DFT results

Crystal; Space group; System; Functional; Remark; Result; experiment
Ba2TaRuO6; P4/mmm; -1% uniaxial strain along [100]; PBEsol; -; calculated band gap 0.00 eV; -
KMgNiO6I; P312; +3.6% biaxial strain in the (0001) plane; PBEsol; doubtful; hole eff. mass (directional harmonic avg.) 8.153 m_e; -
strontium aluminum niobate (Sr2AlNbO6); No. 123; -; r2SCAN; doubtful; hole eff. mass (directional harmonic avg.) 1.371 m_e; -
CrWB2; No. 38; -; PBE; -; "density of states within about 0.2 eV of the Fermi energy 0.548 states/eV per atom; mean magnitude of the group velocity on the Fermi surface 4.314 10⁵ m/s"; -
Nb2SnO6; No. 164; under 2 GPa pressure; r2SCAN; -; "cell length a 3.613 Å; lattice parameter c 8.994 Å; crystal density 6.541 g/cc; avg. NN distance r_NN 2.058 Å; minimum first-shell distance around Sn 2.394 Å; largest Sn–ligand distance in the first coordination shell 2.394 Å"; -
HfSTe; No. 156; under uniaxial strain of +2% in the [11-20] direction, other dimensions fixed; AM05; -; calculated band gap 0.00 eV; -
6H-carborundum; -; +1.5% uniaxial strain parallel to [0001]; PET-OMat-S (machine-learned potential); -; average volume per atom 10.6 A^3/atom; unstrained SiC (6-layer polytype, P63mc): volume = 10.36 Å³/atom (diffraction)
MoReS2Se2; No. 187; biaxial ε_∥ = +3.6%, (0001) plane; PBE+D3(BJ); -; strain along the (0001) plane normal -2.978 %; -
hafnium titanate (HfTiO4); No. 47; -; r2SCAN; -; "cell length a 3.098 Å; b 6.649 Å; lattice parameter c 6.685 Å; crystal density 7.002 g/cc; avg. NN distance r_NN 2.001 Å; minimum first-shell distance around Ti 1.964 Å"; HfTiO4 (Pbcn): density = 7.21 g/cm³
K3SbS4; I-43m; -; AM05; doubtful: it includes the strain energy of another functional's geometry; heat of formation -0.83 eV atom⁻¹; -
AgTlSe2; No. 141; -; PET-OMat-S (machine-learned potential); -; "shear modulus (VRH average) 18.99 GPa; Young's modulus (Voigt–Reuss–Hill average) 50.41 GPa; relative energy vs. the P3m1 polymorph 39.52 meV atom⁻¹; Hill-averaged Poisson ratio 0.327; polycrystalline longitudinal elastic wave velocity v_l 3.021 km s⁻¹; v_t (polycrystal) 1.531 km s⁻¹"; -
Mg4ZrN4; No. 215; biaxial ε_∥ = +0.5%, (001) plane; PBE0@PBE; -; calculated band gap 4.17 eV; -
lead zirconate titanate 50/50 (Pb2ZrTiO6); No. 107; biaxial ε_∥ = +1.5%, (001) plane; PBEsol0; -; calculated direct band gap 4.174 eV; -
trigonal elemental selenium; -; biaxial ε_∥ = +2%, (0001) plane; rVV10; -; average volume per atom 27.5 A^3/atom; unstrained Se (P3221): volume = 27.10 Å³/atom (diffraction)
PbSi3C2Ge2; Amm2; at 10 GPa; GFN1-xTB (tight binding); -; average volume per atom 16.4 A^3/atom; -
Ga2AlP2As; No. 156; biaxial ε_∥ = -2.4%, (0001) plane; PBEsol; -; conduction-band effective mass 0.34 m_e; -
beta-plumbic oxide; No. 136; -3% uniaxial strain parallel to [001]; PBE; without LO-TO splitting; ω_max(Γ) 585 1/cm; unstrained PbO2 (P42/mnm): highest zone-centre phonon = 653 cm⁻¹ (Raman)
Hf2SnGeO8; Immm; -; r2SCAN+rVV10; -; average volume per atom 11.5 A^3/atom; -
TaNSe; No. 12; -; HSE06@PBE; -; calculated band gap 1.21 eV; -
CoNi2GeSi2; Pm; -1.5% biaxial strain in the (001) plane; PBEsol; -; average volume per atom 11.6 A^3/atom; -
NaCuTiN2; No. 115; -; RPBE; -; conduction-band effective mass 0.93 m_e; -
WAs2; I4/mmm; -; LDA; -; average volume per atom 17.3 A^3/atom; -
Sn2S3Te; No. 166; +2% uniaxial strain parallel to [11-20]; PET-OMAD-S (machine-learned potential); -; "energy relative to the unstrained structure 1.542 meV atom⁻¹; uniaxial stress (+ tensile, − compressive) 0.947 GPa"; -
Na2ZrWS4; No. 187; biaxial ε_∥ = +0.5%, (11-20) plane; PBE; -; "cell length a 3.530 Å; lattice parameter c 14.21 Å; crystal density 4.892 g/cc; avg. NN distance r_NN 2.596 Å; minimum first-shell distance around Zr 2.605 Å; largest Zr–ligand distance in the first coordination shell 2.611 Å"; -
BaCo2Bi2O8; No. 148; -; PBE+U; -; highest spin magnetic moment among all atomic sites 2.660 μ_B; -
SnSi3O8; R3m; -; WC; -; calculated band gap 3.25 eV; -
YMoPt2; Amm2; -; LDA; doubtful: the average over energy may be far from the value at the Fermi level itself, and can even change the other way; "density of states within about 0.2 eV of the Fermi energy 0.699 states/eV per atom; mean magnitude of the group velocity on the Fermi surface 2.707 10⁵ m/s"; -
Sr2ZrSnO6; No. 87; biaxial ε_∥ = -0.75%, (100) plane; rigid-ion Morse (force field); -; average volume per atom 13.6 A^3/atom; -
Sn3Ge3Si2; P3m1; -; PBEsol; -; "cell length a 4.186 Å; lattice parameter c 13.79 Å; crystal density 5.001 g/cc; avg. NN distance r_NN 2.528 Å"; -
bismuth scandium oxide (BiScO3); No. 161; -; vdW-DF-C09; -; average volume per atom 13.5 A^3/atom; BiScO3 (C2): volume = 13.73 Å³/atom (diffraction)
Ru4Ir3; R-3m; -; PBEsol; -; "crystal density 17.05 g/cc; avg. NN distance r_NN 2.666 Å; cell length a 2.681 Å; lattice parameter c 46.03 Å; average Ir-site bond length (12 nearest neighbors) 2.687 Å"; -
AgNiZn; No. 189; -; SevenNet-0 (machine-learned potential); -; lowest zone-center optical phonon frequency (negative if imaginary) 73.08 1/cm; -